DFT results

With PET-OMat-S (machine-learned potential), we obtain for Zr$_3$SiC$_4$ [P6$_3$mc] a K$_0$ of 162 GPa.

With Stillinger-Weber (force field), we obtain for ZnHg$_2$S$_2$Se [P1] a K$_0$ of 69 GPa.

With PET-MAD-S 1.6 (machine-learned potential), we obtain for TaMoN2 [P-3m1] a K$_0$ of 289 GPa.

As measured, AlN (Fm-3m) has a bulk modulus of 304 GPa (shock compression equation of state). With SevenNet-0 (machine-learned potential), we obtain for AlN [Fm-3m] a K$_0$ of 271 GPa.

Calculations on Sn3PbSe4 [Pm-3m] with PET-OMat-S (machine-learned potential) yield a K$_0$ of 46 GPa.

Calculations on Sn$_3$GeS$_4$Se$_4$ [P3m1] with PET-OMat-S+D3(BJ) (machine-learned potential) yield a K$_0$ of 36 GPa.

In experiments on SrSi2 (P4332), the bulk modulus is 50.3 GPa (SrSi2 type). With PET-MAD-S 1.6 (machine-learned potential), we obtain for α-strontium disilicide a K$_0$ of 61 GPa.

Calculations on InAl2GaSb4 [Pmm2] with PBE yield a K$_0$ of 45 GPa.